Calculations on AlGeBi (Pm) with r2SCAN+rVV10 yield an average volume per atom of 25.2 Å3/atom.
Calculations on ReCoCu2AuGe (I4/mmm) with r²SCAN yield an average volume per atom of 13.6 Å3/atom.
Calculations on V8Rh (I4/mmm) with r²SCAN yield an average volume per atom of 13.2 Å3/atom.
With r²SCAN, we obtain for Ca4HfAs4 (P-43n) an average volume per atom of 27.4 Å3/atom.
Calculations on ScPtZn2 (Fm-3m) with r²SCAN yield an average volume per atom of 15.2 Å3/atom.
With r²SCAN, we obtain for Rh3Si5 (C2/m) (no spin) an average volume per atom of 15.1 Å3/atom.
Calculations on La2CeTh4O13 (P1) with r²SCAN yield an average volume per atom of 15.5 Å3/atom.
Experiment gives MnIr (P4/mmm) a volume of 13.53 Å³/atom (diffraction). Calculations on MnIr (P4/mmm) with PBEsol yield an average volume per atom of 12.8 Å3/atom.
Calculations on BiScIrO6 (Pnc2) with r2SCAN+rVV10 yield an average volume per atom of 12.3 Å3/atom.
With r²SCAN, we obtain for Ir2FeGa (Cmcm) an average volume per atom of 13.6 Å3/atom.
With r²SCAN, we obtain for PtInSi2 (P2_1/m) an average volume per atom of 19.0 Å3/atom.
Calculations on Ca2YP (Pnma) (no spin) with r²SCAN yield an average volume per atom of 29.3 Å3/atom.